| Crystal | Symmetry | Case | experimental value | Functional | Result |
|---|---|---|---|---|---|
| NiFe intermetallic | Pm-3m | - | NiFe (alloy, Fm-3m): ordered moment 2.6 μB (for Fe, neutron diffuse scattering) | GGA-PBEsol | density of states within about 0.2 eV of the Fermi energy 1.598 states/eV per atom; ⟨vF⟩ 2.603 10⁵ m/s; electron spin polarization in an energy window around EF -79.03 %; maximum spin magnetic moment on a single atom 2.727 μB |
| Ga2TeS | R-3m | - | - | r²SCAN+rVV10 | density of states within about 0.2 eV of the Fermi energy 0.439 states/eV per atom; ⟨vF⟩ 8.222 10⁵ m/s |
| platinum palladium nickel silicide (Pt2PdNiSi4) | Pm | at a pressure of 20 GPa | - | GGA-PBE | density of states within about 0.2 eV of the Fermi energy 0.261 states/eV per atom |
| Ga2SbBN4 | P-6m2 | on the lattice of Ga2AlBN4 | - | RPBE | density of states within about 0.2 eV of the Fermi energy 0.187 states/eV per atom |